Calculated properties

Within GW (G₀W₀@PBE), AlN (Fm-3m) (at 3 GPa) is found to have a calculated minimum direct band gap of 7.358 eV. When AlN (F-43m) is measured, the smallest direct gap is 5.93 eV (film, spectroscopic ellipsometry). MnCdO<sub>2</sub> (R-3m) was studied in AM05 (remark: doubtful), where its N(E) within ~0.2 eV of E<sub>F</sub> equals 0.167 states/eV per atom and its degree of spin polarisation around E<sub>F</sub> equals 84.80 %. Within PBEsol, MgSc2GeO6 (P21/c) is found to have a calculated minimum direct band gap of 4.445 eV. PbMg<sub>2</sub>Sr (P4/mmm) was studied in r2SCAN, where its N(E) within ~0.2 eV of E<sub>F</sub> equals 0.487 states/eV per atom and its Fermi-surface average of v<sub>F</sub> equals 6.818 10⁵ m/s. Within r2SCAN, WTaB<sub>4</sub> (P-6m2) (on the lattice of ZrWB4) is found to have a N(E) within ~0.4 eV of E<sub>F</sub> of 0.250 states/eV per atom. WC-type TaC (P-6m2) was studied in LDA (VWN), where its N(E) within ~0.2 eV of E<sub>F</sub> equals 0.804 states/eV per atom and its Fermi-surface average of v<sub>F</sub> equals 3.776 10⁵ m/s. Fe3Co2Mn (P4/mmm) was studied in RPBE, where its magnetic moment equals 2.07 μB/atom. Within SevenNet-0 (machine-learned potential), CdMnSe2 (I41/amd) (remark: without LO-TO splitting) is found to have a maximum zone-center phonon frequency (no LO-TO splitting) of 168 1/cm. Within PBEsol, WTiN<sub>2</sub> (P-6m2) (at 7.5 GPa) is found to have a N(E) within ~0.2 eV of E<sub>F</sub> of 0.462 states/eV per atom and a Fermi-surface average of v<sub>F</sub> of 2.590 10⁵ m/s. Within PBE, W2MoGeSi5 (Cm) (+1.5% uniaxial strain along [001]) is found to have a first-shell Ge bond distance (max.) of 2.704 Å and a mean ε<sub>trans</sub> of -0.293 %. CSi<sub>3</sub>O<sub>8</sub> (C2/m) was studied in LDA (remark: doubtful), where its conduction-band effective mass equals 2.54 m_e. ordered Mg<sub>0.5</sub>Cd<sub>0.5</sub>SnO<sub>2</sub> (Pm) (at 8 GPa) was studied in PBE+D3(BJ), where its V/N equals 14.6 Å³/atom. hcp Y (P63/mmc) was studied in PBEsol, where its N(E) within ~0.2 eV of E<sub>F</sub> equals 1.944 states/eV per atom. Within r2SCAN, ordered In<sub>0.4</sub>Al<sub>0.6</sub>P<sub>0.8</sub>As<sub>0.2</sub> (R3m) is found to have a conduction-band effective mass of 0.35 m_e. Al<sub>2</sub>GaAs<sub>3</sub> (I-4m2) was studied in HSE06@PBE, where its calculated minimum direct band gap equals 2.006 eV. Within LDA, Sn<sub>4</sub>Ni<sub>4</sub>CuAg<sub>7</sub> (Pm) (-2% biaxial strain in the (010) plane) is found to have a N(E) within ~0.4 eV of E<sub>F</sub> of 0.445 states/eV per atom.